{"formula": "silicon dioxide (SiO2)", "sg": "#5", "xc": "DFT (PBE)", "mean atomic volume [Å³ per atom]": 17.5, "measured": "SiO2 (P3221): volume = 12.54 Å³/atom (diffraction)"}
{"formula": "CSi5", "sg": "#156", "xc": "DFT (PBE)", "mean atomic volume [Å³ per atom]": 17.0}
{"formula": "Hf6NiSb2", "sg": "P-62m", "xc": "DFT (PBEsol)", "mean atomic volume [Å³ per atom]": 20.0}
{"formula": "InBiS2", "sg": "#187", "xc": "PET-OMat-S (machine-learned potential)", "mean atomic volume [Å³ per atom]": 30.2}